We ran DFT (LDA) on Al₂AsInP₂ (Cm) (remark: doubtful) and found that its m_e* is 0.33 mₑ. We ran DFT (LDA) on CoO₆Sr₂Ti (P4/mmm) (uniaxial strain ∥ [001]: +4.5%, transverse dimensions constant) (remark: doubtful: the k-mesh, or the interpolation on it, may be too coarse) and found that its maximum site-projected spin moment is 1.278 Bohr magnetons. We ran MACE-MPA-0 (machine-learned potential) on Nb3TiO8 (P2/m) and found that its enthalpy of formation is -2.7 eV/atom. We ran SCAN on IrPt3Si4 (Pm) (-2.4% biaxial strain in the (010) plane) and found that its electronic density of states near the Fermi level (within about 0.2 eV) is 0.198 states/eV per atom. We ran DFT-PBEsol on Ni2Ga (P63/mmc) and found that its unit-cell parameter a is 4.002 Å, its cell parameter along the c axis is 4.958 Å, its mass density is 9.039 g/cc and its avg. NN distance r_NN is 2.366 Å. Experiment gives it a = 3.99, c = 4.97 Å (B8). When ScAlO3 (R3m) is calculated with DFT-PBEsol, the m_e* is 1.50 mₑ. When CDy₂F₂ (P-3m1) is calculated with SevenNet-l3i5 (machine-learned potential), the enthalpy of formation is -2.5 eV/atom. We ran DFT (r2SCAN) on Heusler Co₂GaMn and found that its electronic density of states near the Fermi level (within about 0.2 eV) is 0.666 states/eV per atom, its mean magnitude of the group velocity on the Fermi surface is 2.263 10⁵ m/s, its spin polarization ratio near the Fermi energy is 14.04 %, its Voigt–Reuss–Hill shear modulus is 101.8 GPa, its Young's modulus E in the Hill approximation is 259.6 GPa and its C11 is 263.2 GPa. When an isolated sheet of MoSeTe (biaxial in-plane strain ε = +1%) is calculated with DFT-PBE (remark: doubtful), the EA is 4.5 eV. When N₄Nb₃Zr (R-3m) is calculated with DFT-PBE, the enthalpy of formation is -1.2 eV/atom. When an isolated sheet of BiGaSnTe₄ is calculated with DFT (LDA) (remark: doubtful), the workfunction is 4.9 eV. We ran hybrid DFT (HSE06) on Ba₂CuO₆Te (I4/mmm) and found that its total magnetic moment per atom is 0.1 Bohr magnetons per atom. We ran DFT (LDA) on GaIn₂SeTe₂ (Immm) (under 2 GPa) and found that its electronic density of states near the Fermi level (within about 0.2 eV) is 0.333 states/eV per atom. When ordered PbS₀.₇₅Se₀.₂₅ (Cmmm) is calculated with HSE06@PBE, the theoretical bandgap energy is 0.6 eV. When SnTi₆Zn (P-6m2) (+0.5% (11-20) biaxial strain) is calculated with DFT-PBEsol, the ΔE vs. the undeformed cell is 0.336 meV atom⁻¹ and the direction-averaged in-plane stress σ_ip (positive for tension) is 1.034 GPa. We ran PBE0 on Ag₃Cl₄F₂Sc (I4/mmm) and found that its theoretical bandgap energy is 4.9 eV. We ran PET-OMAD-S (machine-learned potential) on Ba₂LaO₆Ta (R-3) (uniaxial strain ∥ [0001]: -2.25%, transverse dimensions constant) and found that its ΔE vs. the undeformed cell is 4.315 meV atom⁻¹ and its uniaxial stress (tension positive) is -3.983 GPa. When half-Heusler PdSbSc is calculated with PET-OMat-S (machine-learned potential), the lowest Γ-point phonon frequency excluding acoustic modes (imaginary reported as negative) is 160.5 cm^-1. When AlInSe₃ (R32) is calculated with MACE-MPA-0+D3(BJ) (machine-learned potential), the Voigt–Reuss–Hill shear modulus is 20.43 GPa, the Young's modulus E in the Hill approximation is 55.88 GPa, the C11 is 105.1 GPa, the C12 is 64.83 GPa, the C13 is 47.16 GPa and the C33 is 106.4 GPa. We ran HSE06@PBE on ordered In₁.₂₅Ga₀.₇₅O₃ (P1) and found that its theoretical minimum direct band gap is 2.659 eV. When ordered Hf₀.₅Zr₀.₅S₁.₅Se₀.₅ (P3m1) is calculated with rev-vdW-DF2, the unit-cell parameter a is 3.663 Å, the cell parameter along the c axis is 11.81 Å, the mass density is 5.383 g/cc and the avg. NN distance r_NN is 2.576 Å. We ran vdW-DF-C09 on CuSe (Cmcm) (-0.8% biaxial strain in the (001) plane) and found that its electronic density of states near the Fermi level (within about 0.4 eV) is 0.375 states/eV per atom, its ΔE vs. the undeformed cell is 1.290 meV atom⁻¹ and its direction-averaged in-plane stress σ_ip (positive for tension) is -1.562 GPa. When cubic perovskite lanthanum gallate (under 4 GPa) is calculated with DFT-PBEsol (remark: without LO-TO splitting), the top zone-centre optical mode is 684 cm^-1. When zinc metastannate (P2/c) (-1% (001) biaxial strain) is calculated with DFT-PBE, the lowest Γ-point phonon frequency excluding acoustic modes (imaginary reported as negative) is 47.55 cm^-1. When BeTe₄Zn₃ (Cm) (uniaxial strain ε = +1% along [001]) is calculated with DFT-PBE, the average volume per atom is 28 Å³/atom. When CoGe₆NiRu (P3m1) is calculated with SevenNet-l3i5 (machine-learned potential) (remark: without LO-TO splitting), the top zone-centre optical mode is 256 cm^-1. We ran PBE+D3(BJ) on Bi2S3 (Pnma) (-2% uniaxial strain along [010]) and found that its m_e* is 0.46 mₑ. As measured, Bi2S3 (Pnma) has an electron mass of 0.76 m_e (polycrystal, 3.4e+19 carriers per cm³, 295 K). We ran PET-OMat-S (machine-learned potential) on silicon dioxide (P6₂22) and found that its lowest Γ-point phonon frequency excluding acoustic modes (imaginary reported as negative) is 13.39 cm^-1. We ran DFT-PBEsol on Co₂NiSi₂V (P2₁/m) (uniaxial strain ∥ [001]: +1%, transverse dimensions constant) and found that its avg. NN distance r_NN is 2.296 Å, its shortest Co nearest-neighbour distance is 2.213 Å and its longest Co–neighbour distance in the first coordination sphere is 2.767 Å. We ran DFT (r2SCAN) on Cu₆GaSn (Pmm2) (remark: doubtful: it includes the strain energy of another functional's geometry) and found that its enthalpy of formation is 0.0 eV/atom. We ran DFT-PBEsol on NbSi₂Ti (R-3m) and found that its electronic density of states near the Fermi level (within about 0.2 eV) is 0.589 states/eV per atom, its mean magnitude of the group velocity on the Fermi surface is 3.587 10⁵ m/s, its Drude plasma energy ħω_p averaged over directions is 3.742 eV, its ab-plane unscreened plasma frequency is 4.023 eV, its intraband plasma energy for polarisation parallel to the c axis is 3.104 eV and its orientation-averaged ρλ product is 13.80 10⁻¹⁶ Ω m². We ran DFT-PBEsol on Ag₂AlBa (R-3m) and found that its average volume per atom is 26 Å³/atom.